Compound & Space group & Method & Bulk modulus B$_0$ [GPa] & expt. \\
\hline
La$_6$As$_2$P$_3$S & C2/m & r²SCAN+rVV10 & 78 & - \\
InZrTaO$_6$ & P-31c & r²SCAN & 176 & - \\
Ba2Ga3Si & Fmmm & r²SCAN & 47 & - \\
CaAuAs & P6$_3$/mmc & r²SCAN & 69 & - \\
TiGaGe & Cmcm & r²SCAN & 116 & - \\
BaTa3Se6 & P63/mcm & r²SCAN+rVV10 & 59 & - \\
Ca$_2$Au$_3$In$_6$ & P-62m & r²SCAN & 62 & - \\
Rb$_6$Sn$_5$I$_6$F$_{10}$ & C2/m & r²SCAN+rVV10 & 19 & - \\
MgNbZn$_2$ & P4/mmm & r²SCAN & 98 & - \\
LaMg$_6$Ge$_2$ & P4/mmm & r²SCAN & 52 & - \\
InGeF$_7$ & P2$_1$ & r²SCAN & 53 & - \\
Sm$_4$MgRh & F-43m & r²SCAN & 52 & - \\
Ag$_2$PdP$_2$O$_7$ & C2/c & r²SCAN & 64 & - \\
EuSbO$_4$ & P2$_1$/c & r²SCAN & 153 & - \\
La2NiGaSi2 & Imm2 & r²SCAN & 89 & - \\
La$_2$Pt$_2$SbP & P3m1 & r²SCAN & 104 & - \\
Am$_2$Ti$_2$O$_5$S$_2$ & I4/mmm & r²SCAN & 134 & - \\
AlRhF$_6$ & R-3 & r²SCAN & 55 & - \\
Sr$_2$V$_3$O$_8$ & C2/m & r²SCAN+U & 118 & - \\
Mg$_3$Ni$_3$PdO$_8$ & R-3m & r²SCAN+U & 162 & - \\
defect chalcopyrite HgGa2Se4 & I-4 & r²SCAN+rVV10 & 41 & bulk modulus 39 GPa (powder, high-pressure XRD to 13.2 GPa in methanol-ethanol) \\
VMo$_3$P$_2$ & Immm & r²SCAN & 247 & - \\
AuSbS$_2$ & P-1 & r²SCAN+rVV10 & 27 & - \\
HfFe$_3$Ge$_2$ & P6$_3$/mmc & r²SCAN & 138 & - \\